DFT results

Ge2SiSn2 (space group #160), under biaxial strain of +2.4% in the (0001) plane, other dimensions fixed by GFN1-xTB (tight binding) => total energy per atom referenced to zero strain 10.95 meV atom⁻¹, average in-plane stress (tensile positive) 2.520 GPa
TaRu (space group P4/mmm) by HLE17 => theoretical energy band gap 0.00 eV
MgHg7S4Se4 (space group P3m1) by PBEsol => formation energy from the elements -0.32 eV per atom
InMg2N4Sb (space group #31) by SevenNet-l3i5+D3(BJ) (machine-learned potential) => formation energy from the elements -0.42 eV per atom
C20H10N4O2 (space group P-1) by rVV10 => average electron effective mass 1.91 m_e
triclinic CaGe2O5, under biaxial strain of -2.25% in the (001) plane, other dimensions fixed by HSE06 => theoretical energy band gap 5.04 eV
Hf3Se7TeTi (space group #156) by rev-vdW-DF2 => electronic density of states near the Fermi level (within about 0.4 eV) 0.232 states/eV per atom
Ti8MoWNi6 (space group I4/mmm) by r²SCAN => cell volume per atom 14.0 Å3/atom
KTmS2 (space group R-3m) by r²SCAN => cell volume per atom 25.3 Å3/atom; vs measured: volume 24.92 Å³/atom (293 K, diffraction)
GeO4Sn (space group #141) by HSE06 => average electron effective mass 0.21 m_e
SiC (space group P3m1), +2% biaxial strain in the (11-20) plane, other dimensions held by revTPSS => directionally averaged hole effective mass (harmonic mean) 0.598 m_e; vs measured: unstrained SiC (α, P63mc): hole mass 1 m_e (weighted average)
AgCNO (space group #6) by rev-vdW-DF2 => a 3.357 Å, cell parameter along the b axis 6.039 Å, lattice constant c 5.633 Å, calculated density 4.539 g/cc, average nearest-neighbor distance ⟨d_NN⟩ 1.460 Å, angle between the a and c axes of the conventional cell 106.2 °
Ni7W (space group #225), +2.4% strain along [111], no Poisson relaxation by LDA (remark: doubtful) => highest spin moment of any atom 0.000 μ_B
Hf2Se7TeZr2 (space group #8), -1% uniaxial strain parallel to [001] by r2SCAN+D3(BJ) => longest Zr bond length in the first coordination shell 2.895 Å, average lateral strain 0.173 %
Ni2AgSb (space group P4/mmm) by HSE06 => cell volume per atom 14.5 Å3/atom
CoGeZr (space group #62), biaxial ε_∥ = +1%, (001) plane by r²SCAN => longest Zr bond length in the first coordination shell 3.490 Å, lattice strain Δd/d_0 of the (001) planes -0.866 %
hexagonal Sb2Te (space group P-3m1) by rVV10 => cell volume per atom 33.9 Å3/atom
In2Se (space group #58) by PBEsol => cell volume per atom 27.4 Å3/atom
AsH3 (space group #40) by vdW-DF3-opt2 => theoretical smallest direct gap 3.648 eV
Nb5Sn (space group Cmmm) by PET-MAD-S 1.6 (machine-learned potential) => lowest zone-center optical phonon frequency (negative if imaginary) 84.88 cm-1
CuPdV2 (space group #123) by PET-OMat-S (machine-learned potential) => K_0 179 GPa
TaW2 (space group #227) by HSE06 => K_0 279 GPa
AlHf2NbO8 (space group I-4m2), -0.8% biaxial strain in the (001) plane by PBEsol => cell volume per atom 11.9 Å3/atom
C2H9N4O4Bi (space group Cc) by r2SCAN+rVV10 => average electron effective mass 1.95 m_e